Computed values

According to HSE06 hybrid DFT, the (001) surface of La2WN4 (Fddd) (6.6 Å film) has an ionization energy of 5.48 eV.
According to r2SCAN meta-GGA, the Ta6 V7 (10-11) surface (R-3m) (12.8 Å slab) has a DOS within ~0.2 eV of E_F of 1.043 states/eV per atom.
At the EAM (force field) level, Mo3 Pt8 W1 (C2/m) shows a v_t (polycrystal) of 1.282 km/s and a θ_D from elastic constants of 173.8 K.
According to DFT (PBEsol), As2 Cu2 Y1 (P-3m1) has a heat of formation of -0.63 eV per atom.
According to DFT (PBEsol), a neutral In antisite on the P site (next to 1 Ga and 3 In) in As4 Ga1 In7 P4 (Pmm2) (vs. pure elements, 32 atoms/cell) (remark: doubtful) has a formation enthalpy of 2.03 eV.
At the r2SCAN meta-GGA level, the Co1 V1 (110) surface (Pm-3m) (6.1 Å slab) (remark: doubtful) shows a total magnetic moment per atom of 0.17 μ_B/atom.
According to HSEsol, Pu1 Te1 (Fm-3m) has a theoretical band-gap energy of 0.00 eV.
According to MS1, Mo1 Ni2 (Cmcm) (remark: doubtful: it includes the strain energy of another functional's geometry) has a heat of formation of -0.05 eV per atom.
At the HISS level, the Cr1 K1 Na2 O4 (100) surface (I-42m) (8.6 Å slab) shows a theoretical band-gap energy of 3.06 eV.
According to TM, the (001) surface of Y2InN (Cmcm) (4.8 Å film) (remark: doubtful: it includes the strain energy of another functional's geometry) has a specific surface energy of 1.20 J m-2.
At the PET-OMAD-S (machine-learned potential) level, neutral interstitial Pd in In4 Pd3 Pt1 (R3) (vs. pure elements, 32 atoms/cell) shows a formation enthalpy of 2.29 eV.
According to r2SCAN meta-GGA, Hg substituting for B in wurtzite BP (P63mc) (1 in 36) has a lattice parameter along the a axis of 3.214 Å, a lattice constant c of 5.349 Å, an average distance from the dopant site to its 4 nearest neighbors of 2.316 Å and a volumetric strain based on volume per atom of 2.455 %.
At the DFT (PBEsol) level, a neutral Nb vacancy (site 3 of 5) in TaNb5As2P4 (Cm) (36-atom cell, from the pure elements) shows a formation enthalpy of 4.89 eV.
At the r2SCAN meta-GGA level, the (100) surface of Mg2PtAg3O6 (C2/m) (7.6 Å film) shows a work function φ of 5.65 eV.
According to SOGGA11, Mg substituting for Ti (6-fold site) in ε-TiO (1 in every 18 substituted) has a DOS within ~0.4 eV of E_F of 0.186 states/eV per atom.
At the HSE06 hybrid DFT level, La6IrCo (P-1) shows a DOS within ~0.4 eV of E_F of 0.825 states/eV per atom.
According to DFT-LDA, Sn substituting for In (site 1 of 6) in In3P2Sb (Cm) (1 in 18) has a theoretical HOMO-LUMO gap of 0.000 eV.
At the r2SCAN meta-GGA level, Si substituting for C in MgHf2C (R-3m) (1 in 13) shows a lattice parameter along the a axis of 3.304 Å, a lattice constant c of 23.31 Å, an average distance from the dopant site to its 6 nearest neighbors of 2.481 Å and a volumetric strain based on volume per atom of 1.850 %.
According to HISS, a neutral Rh monovacancy in Ca1 P3 Rh4 (P4/mmm) (32-atom simulation cell) has a DOS within ~0.4 eV of E_F of 0.263 states/eV per atom.
According to r2SCAN-L, HfCuSn (P63mc) has a DOS within ~0.4 eV of E_F of 0.366 states/eV per atom.
At the DFT (PBEsol) level, the Al3 As2 In1 P2 (11-20) surface (R3m) (8.0 Å slab) shows a specific surface energy of 0.78 J m-2.
According to DFT-LDA, Sb substituting for Hf in Hf2 La1 Na1 O6 (Imm2) (1 in every 8 substituted) has a theoretical max. energy gap near E_F of 2.426 eV and a theoretical HOMO-LUMO gap of 0.000 eV.
According to r2SCAN+D3(BJ)-ATM, the Pt1 Si2 Y3 Zn3 (10-10) surface (P-62m) (11.7 Å slab) has a DOS within ~0.2 eV of E_F of 0.424 states/eV per atom.
According to DFT-LDA, a film, in (110) orientation, of Au2 Mg1 Sc1 (thickness ≈ 9 Å, Cu substituted for the outermost Au) has a DOS within ~0.2 eV of E_F of 0.623 states/eV per atom.
According to r2SCAN meta-GGA, the Cu1 Sb2 U1 (101) surface (P4/nmm) (3.9 Å slab) (remark: doubtful: the cell isn't fully relaxed) has a work function φ of 4.43 eV.
At the r2SCAN meta-GGA level, In5 S3 Sb3 (Pmm2) shows a cell volume per atom of 33.3 Å^3/atom.
At the r2SCAN+SOC level, Ba1 Ni2 Sb1 Sn1 (P4/nmm) shows a DOS within ~0.4 eV of E_F of 0.672 states/eV per atom.
According to optPBE-vdW, a neutral Mn monovacancy in Mn1 O5 Se2 (C2/c) (32-atom simulation cell) has a total spin magnetic moment of the cell of 13 μB and a largest single-site spin moment (m_max) of 4.448 μB.
According to DFT (PBEsol), O substituting for N (4-fold site) in rhombohedral NaN3 (1 in every 39 substituted) has a total spin magnetic moment of the cell of 1 μB and a largest single-site spin moment (m_max) of 0.235 μB.
At the DFT-LDA level, the (110) surface of Sr4Mg3Ag (P4/mmm) (8.6 Å film) (remark: doubtful: it includes the strain energy of another functional's geometry) shows a specific surface energy of 0.70 J m-2.
At the HISS+SOC level, post-perovskite MgGeO3 shows a theoretical band-gap energy of 5.97 eV. When MgGeO3 (Pbca) is measured, the optical gap is 5.68 eV (polycrystal, 295 K, diffuse reflectance).
At the SOGGA level, the Rh3 W1 (100) surface (I4/mmm) (5.7 Å slab) (remark: doubtful: it includes the strain energy of another functional's geometry) shows a specific surface energy of 3.40 J m-2.